Simulation summary

Task: estimate the DSH result for Bi₃O₂S₃ (I4/mmm, #139).
Answer: theoretical minimum direct energy gap 0.806 eV

Q: What does HSE06 give for ordered LiBS₀.₅TeSe₀.₅ (C2, #5)?
A: The theoretical minimum direct energy gap is 2.315 eV.

Q: What does HSE06 give for Ga3AlBP5 (Imm2) (on the lattice of Ga3AlBAs5)?
A: The theoretical minimum direct energy gap is 1.644 eV.

Task: estimate the TASK result for In4AlGaN6 (Pm) (-1% uniaxial strain along [100]).
Answer: theoretical minimum direct energy gap 1.115 eV

Q: What does HSE06 give for 2H-SeZn (ε_[1-100] = +2%, uniaxial)?
A: The theoretical minimum direct energy gap is 2.392 eV.
In experiments on unstrained SeZn (wurtzite, P63mc), the band gap is 2.8 eV (300 K, direct).

Q: What does B3LYP give for SSn (P3m1, #156)?
A: The theoretical minimum direct energy gap is 2.359 eV.
Measurements on SSn (orthorhombic, Pnma) find a smallest direct gap of 1.3 eV (approximate).

Q: What does RS-DDH give for CsScO2 (P63/mmc)?
A: The theoretical minimum direct energy gap is 4.898 eV.

Task: estimate the HSE06+D3 result for Cl₂SSr₂ (R-3m, #166) (cell parameters taken from Sr₂SBr₂).
Answer: theoretical minimum direct energy gap 5.239 eV

Task: estimate the DD-r2SCANH+SOC result for Ba₄Hf₃O₁₀ (I4/mmm, #139).
Answer: theoretical minimum direct energy gap 6.229 eV

Task: estimate the PBE0-1/3 result for BaO₉Sr₂Ti₃ (P4/mmm, #123).
Answer: theoretical minimum direct energy gap 5.068 eV

Task: estimate the PBEsol0 result for N₂NaP (Fd-3m, #227).
Answer: theoretical minimum direct energy gap 2.239 eV

Q: What does HISS give for C (Fd-3m, #227) (+2.25% shear, axes [001] and [110])?
A: The theoretical minimum direct energy gap is 7.471 eV, the E(ε) − E(0) is 5.597 meV/atom and the shear stress is 14.52 GPa.
As measured, unstrained C (diamond, Fd-3m) has a smallest direct gap of 7.3 eV.

Q: What does r2SCAN give for Al₃BN₄ (P-43m, #215) (pressure: 1.5 GPa)?
A: The theoretical minimum direct energy gap is 3.977 eV.

Task: estimate the PBEsol result for Mg₅O₆Zn (P-6m2, #187) ((11-20) in-plane biaxial strain of +2%, no out-of-plane cell relaxation).
Answer: theoretical minimum direct energy gap 2.646 eV

Task: estimate the HSE06 result for hexagonal Si₂W (P6₂22, #180).
Answer: theoretical minimum direct energy gap 1.097 eV

Task: estimate the evGW@r2SCAN result for AgInTe₂ (I-42d, #122).
Answer: theoretical minimum direct energy gap 0.892 eV
In experiments on it, the smallest direct gap is 1.12 eV (300 K, absorption).

Q: What does HSEsol give for SeTe₂ (Pnnm, #58)?
A: The theoretical minimum direct energy gap is 0.739 eV.

Task: estimate the HSE06 result for CaCl₂ (P4₂/mnm, #136).
Answer: theoretical minimum direct energy gap 6.795 eV
Experimentally, CaCl2 (Pnnm) has a band gap of 10.5 eV (single crystal, XPS and quantum yield).

Q: What does WC give for ordered Mg₀.₅Zn₀.₅BeS₂ (P-42m, #111) (biaxial ε∥ = +1%, (001) plane)?
A: The theoretical minimum direct energy gap is 3.101 eV.

Task: estimate the r2SCAN result for OSr (P6₃/mmc, #194) (hexagonal wurtzite as starting point).
Answer: theoretical minimum direct energy gap 3.032 eV
In experiments on OSr (Fm-3m), the smallest direct gap is 5.79 eV (at X, at an unstated temperature, by optical measurements, on a single crystal).

Task: estimate the HSE06 result for Ag₂GeS₃ (Cc, #9) (biaxial ε∥ = -0.5%, (010) plane).
Answer: theoretical minimum direct energy gap 1.603 eV, E(ε) − E(0) 0.292 meV/atom and average of the two in-plane principal stresses (tension taken as positive) -0.405 GPa
Experimentally, unstrained Ag2GeS3 (Cmc21) has a smallest direct gap of 2.13 eV (powder, UV-vis diffuse reflectance).

Q: What does HSE06+D3 give for ZrS2 (P63mc) (+2% uniaxial strain along [11-20])?
A: The theoretical minimum direct energy gap is 2.415 eV, the E(ε) − E(0) is 3.514 meV/atom and the uniaxial stress (tension positive) is 2.459 GPa.

Task: estimate the HISS result for 8H-CSi.
Answer: theoretical minimum direct energy gap 4.459 eV
Experimentally, CSi (3C, F-43m) has a smallest direct gap of 6.0 eV (298 K).

Task: estimate the HSE06 result for AlInO₆SnSr (R3, #146) (biaxial ε∥ = +2%, (11-20) plane).
Answer: theoretical minimum direct energy gap 4.410 eV